Simulation summary

* hexagonal InGaO3 (space group P6_3/mmc, hexagonal), (0001) in-plane biaxial strain of +0.8%: PBE0@PBE calculated band gap E_g 3.47 eV [lab value: unstrained InGaO3 (β-Ga2O3 type, C2/m): band gap 3.3 eV (approximate)]
* hexagonal ZrReS2Te2 (space group P-6m2, hexagonal): PBE+D3(BJ) electronic density of states near the Fermi level (within about 0.2 eV) 0.797 states/eV per atom, degree of spin polarisation around E_F 10.92 %, maximum local spin moment 0.308 Bohr magnetons
* NaCl-type CdTe: rev-vdW-DF2 (remark: without LO-TO splitting) highest optical phonon frequency at Γ 76 cm-1 [lab value: CdTe (F-43m): highest zone-centre phonon 141 cm⁻¹ (Raman scattering)]
* CdZnSSe (space group Pmm2), +0.75% biaxial strain in the (100) plane: MACE-MPA-0 (machine-learned potential) volume per atom 25.1 Å³ per atom
* MnCoS2 (space group R-3m), on the lattice of FeCoS2: PBEsol electronic density of states near the Fermi level (within about 0.2 eV) 0.772 states/eV per atom, Fermi-surface average of v_F 3.071 10⁵ m/s, degree of spin polarisation around E_F -40.08 %, maximum local spin moment 3.591 Bohr magnetons
* β-KBiS2: PBE+D4 volume per atom 26.9 Å³ per atom [lab value: volume 27.18 Å³/atom (293 K, diffraction)]
* rhombohedral Li2NbBiO6 (space group R-3, rhombohedral), uniaxial [0001] strain of +1.5%, laterally clamped: PBEsol average electron effective mass 0.73 m_e
* CdZn3Te4 (space group Amm2): r2SCAN directional harmonic mean hole mass ⟨1/m_h*⟩⁻¹ 0.223 m_e
* monoclinic Al2Ga2NAs3 (space group Pm, monoclinic): PBEsol volume per atom 19.4 Å³ per atom
* tetragonal Ba2ZrTiO6 (space group P4mm, tetragonal), (001) in-plane biaxial strain of +3%: SCAN calculated band gap E_g 2.75 eV [lab value: unstrained Ba2ZrTiO6 (alloy, Pm-3m): band gap 3.3 eV (diffuse reflectance)]
* hexagonal Ni6SnGeSi (space group P-6, hexagonal): PBE electronic density of states near the Fermi level (within about 0.2 eV) 0.293 states/eV per atom
* cubic double perovskite Ba2ZnWO6: PBEsol volume per atom 13.3 Å³ per atom [lab value: volume 13.37 Å³/atom (diffraction)]
* Ba3NP (space group Pm-3m), on the lattice of Sr3NP: PBEsol G_Hill 29.42 GPa, VRH Young's modulus 79.56 GPa, elastic modulus C11 145.7 GPa, elastic modulus C12 61.83 GPa, elastic modulus C44 23.13 GPa, Poisson's ratio (Voigt–Reuss–Hill average) 0.352
* trigonal In6SbAs5 (space group P3m1, trigonal): PBE calculated band gap E_g 0.00 eV
* orthorhombic CdSn2ZnO4 (space group Pmm2, orthorhombic), P = 6 GPa: PBE+D3(BJ) electronic density of states near the Fermi level (within about 0.2 eV) 0.119 states/eV per atom
* Nb4CrCN4 (space group R3m): PBEsol calculated band gap E_g 0.00 eV
* trigonal ScAl5N6 (space group P3m1, trigonal): PBEsol (remark: doubtful) directional harmonic mean hole mass ⟨1/m_h*⟩⁻¹ 0.977 m_e
* cubic Ca3Pb (space group Pm-3m, cubic), ε_[001] = -0.8%, uniaxial: PBEsol Fermi-surface average of v_F 2.495 10⁵ m/s, elastic strain energy 0.246 meV atom⁻¹, applied uniaxial stress (σ > 0 for tension) -0.346 GPa
* AuGa (space group Pnma): WC calculated band gap E_g 0.00 eV [lab value: band gap 0 eV (a metal, no gap)]
* rhombohedral MgAl2ZrO6 (space group R32, rhombohedral): PBE formation energy from the elements -2.97 eV per atom
* tetragonal CaSrTi2O6 (space group P4mm, tetragonal): SevenNet-l3i5 (machine-learned potential) volume per atom 12.2 Å³ per atom
* Mn3Se2 (space group P4mm), +2.25% shear strain between [100] and [001]: PBE total magnetic moment per atom 1.15 Bohr magnetons per atom
* InAl3SbAs3 (space group Cm): PBEsol average electron effective mass 0.10 m_e
* tetragonal Sr2IrO4 (space group I4/mmm, tetragonal), P = 4.5 GPa: r2SCAN volume per atom 13.6 Å³ per atom [lab value: Sr2IrO4 (I41/acd) at ambient pressure: volume 13.89 Å³/atom (diffraction)]
* cubic BaTiO3 (space group Pm-3m, cubic), ε_[001] = +1%, uniaxial: GW (G₀W₀@PBE) calculated band gap E_g 3.07 eV [lab value: unstrained BaTiO3 (Pm-3m): band gap 3.41 eV (thermal gap from high-temperature equilibrium conductivity (above 600 C), conductivity minimum vs PO2)]
* BaMg2Pb2 (space group P4/nmm): PBEsol volume per atom 29.8 Å³ per atom [lab value: volume 30.27 Å³/atom (diffraction)]
* tetragonal Fe3Co2Pt (space group P4/mmm, tetragonal): revTPSS total magnetic moment per atom 2.05 Bohr magnetons per atom
* ScInN2 (space group Cm), -3.6% uniaxial strain along [100]: PBEsol (remark: doubtful) average electron effective mass 0.36 m_e
* rhombohedral CrCl3, ε_[11-20] = -0.75%, uniaxial: r²SCAN+rVV10 volume per atom 22.0 Å³ per atom [lab value: unstrained CrCl3 (P3212): volume 22.60 Å³/atom (diffraction)]
* monoclinic ordered Ta1.5Nb0.5O5 (space group Pm, monoclinic): r²SCAN+D3(BJ) formation energy from the elements -3.02 eV per atom
* Ba2BiTaO6 (space group R-3), +0.8% biaxial strain in the (0001) plane: PBEsol calculated smallest direct gap 2.464 eV [lab value: Ba2BiTaO6 (R-3): band gap 3.2 eV (film, 40 nm, optical absorption)]
* spinel MgIn2S4: PBEsol volume per atom 22.2 Å³ per atom [lab value: volume 21.80 Å³/atom (diffraction)]